Computed values

Co3NiPbSi in P3m1 | GGA-PBE | density of states within about 0.2 eV of the Fermi level: 1.180 states/eV per atom | spin polarisation near the Fermi level: -46.78 % | largest spin moment on one atom: 0.906 μB
Ga2SeTe in P3m1 | LDA | formation energy: -0.4 eV/atom
O7SiTiY2 in Cm | r2SCAN+rVV10 (remark: doubtful) | hole mass (harmonic mean over directions): 3.430 m_e
cubic BN, at 6 GPa | revPBE | hole mass (harmonic mean over directions): 0.524 m_e
BaC2Cl2N2S2Sn in Pm | LDA | calculated band gap: 2.4 eV
GePt4Si in C2/m | r²SCAN (remark: doubtful: it includes the strain energy of another functional's geometry) | formation energy: -0.6 eV/atom
C2NbV in R-3m | PW91 | calculated band gap: 0.0 eV
AlCuRu in P3m1, at 9 GPa | GGA-PBEsol | lowest optical phonon at the zone centre (negative if imaginary): 114.7 cm⁻¹
SiGe in R-3m, +2% uniaxial strain along [11-20] | Tersoff (force field) (remark: without LO-TO splitting) | highest zone-center phonon frequency: 501 cm-1; vs lab value: Si0.5Ge0.5 (diamond-type random alloy, Fd-3m): highest zone-centre phonon 490 cm⁻¹ (film, 300 K, Raman scattering)
NbSTe in P-6m2 | optB86b-vdW | volume: 22 Å³/atom
N3O4Sc3Ti2 in I-4m2, at 8 GPa | GGA-PBE | volume: 11 Å³/atom
GaSbP2 in P-4m2, at 1.5 GPa | MACE-MPA-0 (machine-learned potential) (remark: without LO-TO splitting) | highest zone-center phonon frequency: 279 cm-1
PtPdSi2 in Pmmm, on the lattice of PtPdNi2 | GGA-PBE | density of states within about 0.2 eV of the Fermi level: 0.542 states/eV per atom | mean Fermi velocity: 4.901 10⁵ m/s
Al2Co3GeO8 in Imm2, -2.25% uniaxial strain along [100] | GGA-PBEsol | lattice constant a: 5.440 Å | lattice constant b: 5.813 Å | lattice constant c: 8.389 Å | density: 5.401 g/cm³ | mean distance to the nearest neighbour: 1.864 Å | shortest distance from Ge to its first shell of neighbours: 1.822 Å
MoTe2, isolated sheet, -0.5% biaxial strain in its plane | GGA-PBEsol | ionization energy: 4.9 eV
GeN4SiSn in Pm, +1% uniaxial strain along [100], other dimensions held | GGA-PBEsol | energy relative to the unstrained cell: 0.597 meV/atom | uniaxial stress, positive in tension: 1.776 GPa